compound & space group & case & lab value & functional & remark & result \\
\hline
Hf$_3$Co$_2$Au$_3$ & P$\bar{6}$2m, no. 189 & - & - & PET-OMat-S (machine-learned potential) & - & polycrystalline shear modulus in the Voigt-Reuss-Hill approximation 58.61 GPa; isotropic Young's modulus in the Voigt–Reuss–Hill (VRH) scheme 155.7 GPa; elastic constant C$_{11}$ 243.5 GPa; elastic constant C$_{12}$ 116.6 GPa; elastic constant C$_{13}$ 110.0 GPa; elastic constant C$_{33}$ 204.3 GPa \\
TiPtSe$_3$Te & P3m1, no. 156 & neutral selenium-on-tellurium antisite, 24-site supercell, all Δμ = 0 relative to the elemental phases & - & vdW-DF & doubtful: it includes the strain energy of another functional's geometry & E$_{form}$ -0.49 eV \\
Ti$_2$Sn & P6$_3$/mmc, no. 194 & - & volume 17.81 Å³/atom (diffraction) & r2SCAN meta-GGA & - & atomic volume 18.2 Å3/atom \\
Ge4Si5C3 & P3m1 & neutral Si vacancy (site 4 of 5), 48-atom cell & - & r2SCAN+D3(BJ)+SOC & - & N(E) within ~0.4 eV of E$_F$ 0.126 states/eV per atom \\
YBiO$_4$(001) slab & P2/c, no. 13 & 10.9-Å-thick slab & - & DFT-LDA & doubtful: it includes the strain energy of another functional's geometry & γ$_{surf}$ 1.47 J/m2 \\
Ga$_3$Al$_3$P$_4$As$_2$ & P3m1, no. 156 & - & - & HSE06 hybrid DFT & - & calculated maximum bandgap in the neighbourhood of the Fermi energy 2.138 eV; calculated energy of the lowest unoccupied state relative to the highest occupied state 2.138 eV \\
TaAs2 & - & (101) film, about 10 Å thick, with P for the outermost As & - & r2SCAN meta-GGA & - & N(E) within ~0.2 eV of E$_F$ 0.415 states/eV per atom \\
Ga8Al2N4As3P3 & Pm & - & - & mBEEF & - & calculated band gap 0.00 eV \\
WMo$_3$Se$_4$Te$_4$ & Cm, no. 8 & - & - & r2SCAN+D3(BJ) & - & directionally averaged hole effective mass (harmonic mean) 1.038 mₑ \\
VSn$_2$(0001) slab & P6$_2$22, no. 180 & 7.3-Å-thick slab & - & HSE06 hybrid DFT & - & calculated band gap 0.00 eV \\
Sc$_2$Pt$_{11}$AuIn$_2$ & I4/mmm, no. 139 & - & - & PET-OMAD-S (machine-learned potential) & - & elastic-constant Debye temperature T$_D$ 278.1 K \\
CaH$_{12}$O$_6$Cl$_2$ & P321, no. 150 & oxygen-site nitrogen (3-fold site), 1 in every 12 substituted & - & HSE06 hybrid DFT & - & a-axis length 7.920 angstrom; c 4.031 angstrom; average bond length at the dopant site (2 nearest neighbors) 1.024 angstrom; relative change in mean atomic volume 0.397 % \\
Cs$_2$HgBr & Cmcm, no. 63 & - & - & OFR2 & - & N(E) within ~0.2 eV of E$_F$ 0.494 states/eV per atom \\
Hf$_4$S$_4$SeTe$_3$ & P3m1, no. 156 & sulfur-site phosphorus (site 2 of 4), 1 in every 12 substituted & - & r2SCAN meta-GGA & doubtful: it includes the strain energy of another functional's geometry & substitution energy 2.47 eV \\
Pb$_2$FeTaO$_6$(100) slab & I4/m, no. 87 & 11.2-Å-thick slab & - & HSE06 hybrid DFT & not the ground state & average nearest-neighbor distance 1.988 angstrom; geometric slab thickness excluding atomic radii 10.79 angstrom; closest atom–atom distance 1.783 angstrom \\
ZrMnGe & - & (001) film, thickness t ≈ 14 Å (ordered-cell indices), Hf substitution at the outermost Zr sites & - & SOGGA & - & N(E) within ~0.2 eV of E$_F$ 0.964 states/eV per atom; maximum spin magnetic moment on a single atom 0.000 μ_B \\
Ca$_3$Au$_2$AgIn$_3$(10$\bar{1}$0) slab & P$\bar{6}$2m, no. 189 & 20.5-Å-thick slab & - & vdW-DF3-opt2 & doubtful: it includes the strain energy of another functional's geometry & γ$_{surf}$ 0.96 J/m2 \\
HfTiInN(11$\bar{2}$0) slab & P$\bar{3}$m1, no. 164 & 7.9-Å-thick slab & - & HSE12 & doubtful & N(E) within ~0.2 eV of E$_F$ 0.344 states/eV per atom \\
Mg$_2$Zn$_6$S$_5$Se$_3$ & P3m1, no. 156 & - & - & PBEsol+U & - & calculated maximum bandgap in the neighbourhood of the Fermi energy 1.641 eV; calculated energy of the lowest unoccupied state relative to the highest occupied state 1.641 eV \\
AlTa$_2$W$_5$ & Pm, no. 6 & - & - & AM05 & - & N(E) within ~0.4 eV of E$_F$ 0.640 states/eV per atom \\
CdSbP(100) slab & C2, no. 5 & 8.8-Å-thick slab & - & PET-OMAD-S (machine-learned potential) & - & γ$_{surf}$ 0.51 J/m2 \\
Co$_2$Al$_5$ & P6$_3$/mmc, no. 194 & aluminum-site titanium (next to 6 Al and 6 Co), 1 in every 20 substituted & - & r2SCAN meta-GGA & - & N(E) within ~0.4 eV of E$_F$ 0.280 states/eV per atom \\
Sc$_3$SiC & Pm$\bar{3}$m, no. 221 & silicon-site arsenic, 1 in every 7 substituted & - & HSE06 hybrid DFT & - & N(E) within ~0.4 eV of E$_F$ 0.400 states/eV per atom \\
stannite Cu2ZnGeS4 & I-42m & Co substituting for Ge, 1 in 4 & - & r2SCAN0 & - & calculated energy of the lowest unoccupied state relative to the highest occupied state 0.000 eV; maximum spin magnetic moment on a single atom 2.490 μ_B \\